Computed values

1. beta-CuCl: MACE-MPA-0+D3(BJ) (machine-learned potential) (remark: without LO-TO splitting) highest-frequency Γ mode without LO–TO splitting 266 cm^-1; vs measured: CuCl (F-43m): highest zone-centre phonon 173 cm⁻¹ (single crystal, 80 K, Raman)
2. C3Si2 (R3m): PET-OMAD-S (machine-learned potential) mean atomic volume 9.7 Å^3/atom
3. half-Heusler MgAuSn (F-43m): PBE+D3 density of electronic states g(E) within roughly 0.2 eV on either side of the Fermi level 0.331 states/eV per atom, Fermi velocity averaged over the Fermi surface 10.39 10⁵ m/s
4. ordered NiGe0.25Si0.75 (R3): DFT-PBE mean atomic volume 12.0 Å^3/atom
5. chalcopyrite MgSiN2 (I-42d), +1% uniaxial strain along [001]: revPBE mean atomic volume 11.1 Å^3/atom
6. Hf3Zr2N5 (C2/m): DFT-PBE mean atomic volume 11.9 Å^3/atom
7. GaY3N4 (R-3m): WC mean atomic volume 13.2 Å^3/atom
8. Rb2DyCuCl6 (Fm-3m): DFT-PBEsol net spin moment 0.50 μB per atom
9. ScBN2 (P-6m2), lattice parameters set to AlBN2 values: rVV10 density of electronic states g(E) within roughly 0.2 eV on either side of the Fermi level 0.441 states/eV per atom, Fermi velocity averaged over the Fermi surface 2.572 10⁵ m/s
10. NiCoGeSi (Pmc21): DFT-PBEsol density of electronic states g(E) within roughly 0.2 eV on either side of the Fermi level 0.348 states/eV per atom
11. InCuAu (Cmcm), +1% isotropic strain within the (001) plane: DFT-PBE calculated energy band gap 0.00 eV
12. TiSSe (P63mc): rev-vdW-DF2 mean atomic volume 20.8 Å^3/atom
13. ordered Sn0.75Si0.25O2 (C2/m), -0.5% isotropic strain within the (001) plane: DFT-PBEsol mean atomic volume 11.0 Å^3/atom
14. ordered LaTa0.5Nb0.5O4 (C2), -0.75% isotropic strain within the (100) plane: HSE06@PBE calculated energy band gap 5.74 eV
15. Cr2SeTe (Amm2): DFT (LDA) net spin moment 0.00 μB per atom
16. MoSSe (P3m1): PBE+D3(BJ) a-axis length 3.211 Å, cell length c 24.80 Å, density 6.209 g/cm³, average nearest-neighbour interatomic distance 2.454 Å; vs measured: MoSSe (P3m1): a = 3.25 Å (film, 1 layer, 13 K, STM height profile)
17. Ni3Pd2 (Immm), non-spin-polarized: WC (remark: doubtful) density of electronic states g(E) within roughly 0.4 eV on either side of the Fermi level 1.914 states/eV per atom
18. β-Mg3As2 (P-3m1): DFT-PBEsol density 3.522 g/cm³, average nearest-neighbour interatomic distance 2.665 Å, a-axis length 4.260 Å, cell length c 6.683 Å, As-site bond length averaged over the 7 nearest neighbours 2.753 Å; vs measured: a = 4.26, c = 6.738 Å (hexagonal high-temperature modification); Mg3As2 (cubic, Ia-3): density 3.148 g/cm³ (298 K)
19. ordered ScTa0.5Nb0.5O4 (I-4), (001) biaxial strain, ε∥ = -3%, ε⊥ = 0: r2SCAN+D3(BJ)-ATM directional harmonic mean hole mass ⟨1/mh*⟩⁻¹ 1.573 m_e
20. ordered TaNbCTe0.5S0.5 (Pmm2), [010] axis strained by +3%, remaining dimensions unchanged: RPBE density of electronic states g(E) within roughly 0.2 eV on either side of the Fermi level 0.416 states/eV per atom, strain energy 13.65 meV atom⁻¹, uniaxial stress (tension positive) 9.524 GPa
21. ZnCa3O4 (Pm-3m): DFT (r2SCAN) calculated smallest valence-to-conduction band gap at the same k-point 1.748 eV
22. WTiO4 (Cmmm): CHGNet 0.3.0 (machine-learned potential) (remark: doubtful: it relaxed to a cell whose proportions differ from the given one's by over 8%) lowest optical phonon frequency at Γ (imaginary shown as negative) -186.0 cm^-1
23. Cu2GePSb (P4mm): PET-MAD-S 1.6 (machine-learned potential) lowest optical phonon frequency at Γ (imaginary shown as negative) 33.63 cm^-1
24. SrCaTiFeO6 (F-43m): DFT-PBEsol calculated energy band gap 0.00 eV
25. Ag2Co (Fm-3m): optB88-vdW Fermi velocity averaged over the Fermi surface 1.743 10⁵ m/s, spin polarization P close to the Fermi level -82.32 %, max. atomic spin moment ms 1.727 μ_B
26. ordered Sn0.25Si0.25Ge0.5 (Cm): DFT-PBE calculated energy band gap 0.00 eV
27. clausthalite (PbSe), +0.8% isotropic strain within the (001) plane: hybrid DFT (HSE06) calculated energy band gap 0.93 eV; vs measured: unstrained PbSe (NaCl type, Fm-3m): band gap 0.26 eV (at L)
28. Ga2SbCl (P-6m2): DFT (LDA) density of electronic states g(E) within roughly 0.2 eV on either side of the Fermi level 0.229 states/eV per atom
29. Nb (Im-3m): DFT-PBEsol mean atomic volume 17.5 Å^3/atom; vs measured: volume 17.98 Å³/atom (diffraction)
30. In5Ga3Se6S2 (P3m1), -0.8% uniaxial strain along [0001]: PBE+D3(BJ) mean lateral strain ε_lat 0.098 %
31. HgPtSi (F-43m): SevenNet-l3i5 (machine-learned potential) formation energy -0.02 eV/atom
32. Sn3PO4F3 (R3), -1% isotropic strain within the (0001) plane: HSE06@PBE calculated smallest valence-to-conduction band gap at the same k-point 4.963 eV; vs measured: unstrained Sn3PO4F3 (R3): band gap 4.31 eV (powder, 295 K, diffuse reflectance)